Calculations on MnFe2Co [P2/m, no. 10] (-2% biaxial strain parallel to (001)) with GGA-PBE yield a lattice constant a of 2.410 Å, a lattice constant b of 3.921 Å, a lattice constant c of 4.783 Å, a density of 8.427 g/cm³, a mean distance to the nearest neighbour of 2.410 Å and a shortest distance from Fe to its first shell of neighbours of 2.410 Å. With LDA, we obtain for InAlNSb [R3m, no. 160] a lattice constant a of 3.844 Å, a lattice constant c of 19.57 Å, a density of 5.523 g/cm³, a mean distance to the nearest neighbour of 2.140 Å, a shortest distance from N to its first shell of neighbours of 1.848 Å and a longest distance from N to its first shell of neighbours of 1.848 Å. With GGA-PBEsol, we obtain for InAlO3 [R3] (+0.75% biaxial strain in the (0001) plane) a lattice constant a of 5.293 Å, a lattice constant c of 13.57 Å, a density of 5.742 g/cm³, a mean distance to the nearest neighbour of 1.965 Å, a shortest distance from O to its first shell of neighbours of 1.913 Å and a longest distance from O to its first shell of neighbours of 2.188 Å. With GGA-PBE, we obtain for Ba4Mg3Fe2As6 [Cmcm, no. 63] a lattice constant a of 4.531 Å, a lattice constant b of 20.07 Å and a lattice constant c of 17.45 Å. In the lab, Mg6Ni16As7 (Fm-3m) shows a = 11.479 Å (single crystal, single-crystal X-ray diffraction). With GGA-PBE, we obtain for Mg6Ni16As7 [Fm-3m, no. 225] a lattice constant a of 11.53 Å. Calculations on Hf2Mn3Al [P6_3/mmc, no. 194] with GGA-PBE yield a lattice constant a of 4.964 Å and a lattice constant c of 8.227 Å. With GGA-PBEsol, we obtain for La4AgAuCu2Se8 [P2, no. 3] ([010] axis strained uniaxially by +3%) a lattice constant a of 7.551 Å, a lattice constant b of 6.628 Å, a lattice constant c of 7.553 Å, a density of 7.114 g/cm³, a mean distance to the nearest neighbour of 2.601 Å and a shortest distance from Cu to its first shell of neighbours of 2.394 Å. With GGA-PBE, we obtain for Ba3SrO4 [Pm-3m] a lattice constant a of 5.505 Å, a density of 5.610 g/cm³, a mean distance to the nearest neighbour of 2.752 Å, a shortest distance from O to its first shell of neighbours of 2.752 Å and a longest distance from O to its first shell of neighbours of 2.752 Å. Calculations on TaSbO5 [I4mm, no. 107] with GGA-PBEsol yield a lattice constant a of 5.298 Å, a lattice constant c of 9.260 Å, a density of 4.890 g/cm³, a mean distance to the nearest neighbour of 1.902 Å, a shortest distance from O to its first shell of neighbours of 1.856 Å and a longest distance from O to its first shell of neighbours of 1.926 Å. Calculations on BaSrTi2O6 [I4mm] with GGA-PBEsol yield a lattice constant a of 5.557 Å, a lattice constant c of 7.932 Å, a density of 5.650 g/cm³, a mean distance to the nearest neighbour of 2.083 Å and a shortest distance from O to its first shell of neighbours of 1.872 Å. Calculations on AlB3N4 [Imm2, no. 44] with PBE+D3(BJ) yield a lattice constant a of 2.640 Å, a lattice constant b of 12.68 Å, a lattice constant c of 4.709 Å, a density of 2.432 g/cm³ and a mean distance to the nearest neighbour of 1.500 Å. With GGA-PBEsol, we obtain for Hf2Ti2CrC5 [R-3m] (-2% biaxial strain in the (0001) plane) a lattice constant a of 3.039 Å, a lattice constant c of 38.09 Å, a density of 9.237 g/cm³, a mean distance to the nearest neighbour of 2.140 Å, a shortest distance from C to its first shell of neighbours of 2.065 Å and a longest distance from C to its first shell of neighbours of 2.242 Å. With PBE+D3(BJ), we obtain for CuSnO2 [P4mm, no. 99] ([001] axis strained uniaxially by +1.5%) a lattice constant a of 3.852 Å, a density of 5.818 g/cm³, a mean distance to the nearest neighbour of 2.033 Å, a shortest distance from Cu to its first shell of neighbours of 1.960 Å, a longest distance from Cu to its first shell of neighbours of 1.960 Å and a mean transverse strain of -0.167 %. With PBE+D3(BJ), we obtain for SbVSe4 [P-6m2] (-1% biaxial strain in the (0001) plane) a lattice constant a of 3.434 Å, a lattice constant c of 12.92 Å, a density of 6.149 g/cm³, a mean distance to the nearest neighbour of 2.645 Å, a shortest distance from Se to its first shell of neighbours of 2.522 Å and a longest distance from Se to its first shell of neighbours of 2.768 Å. Calculations on Ta6O13 [C2/m] (+2.4% biaxial strain in the (001) plane) with GGA-PBE yield a lattice constant a of 12.58 Å, a lattice constant b of 4.160 Å, a lattice constant c of 10.52 Å, a density of 7.934 g/cm³, a mean distance to the nearest neighbour of 1.964 Å and a shortest distance from Ta to its first shell of neighbours of 1.823 Å. With LDA, we obtain for Li2NaAs [Fm-3m, no. 225] a lattice constant a of 6.270 Å, a density of 3.012 g/cm³ and a mean distance to the nearest neighbour of 2.715 Å. With GGA-PBE, we obtain for MgZn4O5 [Cm, no. 8] (-1.2% biaxial strain parallel to (100)) a lattice constant a of 10.84 Å, a lattice constant b of 3.237 Å, a lattice constant c of 7.904 Å, a density of 4.979 g/cm³, a mean distance to the nearest neighbour of 1.987 Å and a shortest distance from Zn to its first shell of neighbours of 1.991 Å. Calculations on Pt3SeS5 [P3m1, no. 156] (+1.5% biaxial strain parallel to (0001)) with rev-vdW-DF2 yield a lattice constant a of 3.670 Å, a lattice constant c of 14.32 Å, a density of 8.197 g/cm³, a mean distance to the nearest neighbour of 2.436 Å, a shortest distance from Pt to its first shell of neighbours of 2.424 Å and a longest distance from Pt to its first shell of neighbours of 2.502 Å. With r²SCAN, we obtain for YAu2Tl [Fm-3m, no. 225] a lattice constant a of 7.044 Å, a density of 13.06 g/cm³, a mean distance to the nearest neighbour of 3.050 Å, a shortest distance from Tl to its first shell of neighbours of 3.050 Å and a longest distance from Tl to its first shell of neighbours of 3.050 Å. Calculations on SnSSe [C2/m] (-0.5% uniaxial strain along [010]) with PBE+D3(BJ) yield a lattice constant a of 13.51 Å, a lattice constant b of 3.739 Å, a lattice constant c of 6.497 Å, a density of 5.262 g/cm³, a mean distance to the nearest neighbour of 2.635 Å and a shortest distance from S to its first shell of neighbours of 2.599 Å. Calculations on LiYAgP2 [Pmmm, no. 47] with GGA-PBEsol yield a lattice constant a of 3.848 Å, a lattice constant b of 3.913 Å, a lattice constant c of 5.545 Å, a density of 5.283 g/cm³ and a mean distance to the nearest neighbour of 2.499 Å. With r²SCAN, we obtain for InGa2AlSb4 [R3m, no. 160] ([0001] axis strained uniaxially by -3%) a lattice constant a of 4.449 Å, a lattice constant c of 42.05 Å, a density of 5.310 g/cm³, a mean distance to the nearest neighbour of 2.648 Å, a shortest distance from Ga to its first shell of neighbours of 2.613 Å and a longest distance from Ga to its first shell of neighbours of 2.688 Å. Experimentally, unstrained GeBi4Te7 (P-3m1) has a = 4.353, c = 23.939 Å (300 K, powder XRD). Experimentally, unstrained GeBi4Te7 (hexagonal, P-3m1) has a density of 7.61 g/cm³. Calculations on GeBi4Te7 [P-3m1, no. 164] ([1-100] axis strained uniaxially by -2.25%) with rVV10 yield a lattice constant a of 4.390 Å, a lattice constant c of 24.46 Å, a density of 7.226 g/cm³, a mean distance to the nearest neighbour of 3.103 Å, a shortest distance from Te to its first shell of neighbours of 3.051 Å and a longest distance from Te to its first shell of neighbours of 3.323 Å. Measurements on unstrained SrWO4 (tetragonal, I41/a) find a = 5.4 Å and a density of 6.372 g/cm³ (X-ray). Calculations on scheelite SrWO4 [I41/a] (-3% biaxial strain in the (001) plane) with r²SCAN yield a lattice constant a of 5.283 Å, a lattice constant c of 12.26 Å, a density of 6.511 g/cm³, a mean distance to the nearest neighbour of 1.915 Å, a shortest distance from W to its first shell of neighbours of 1.791 Å and a longest distance from W to its first shell of neighbours of 1.791 Å.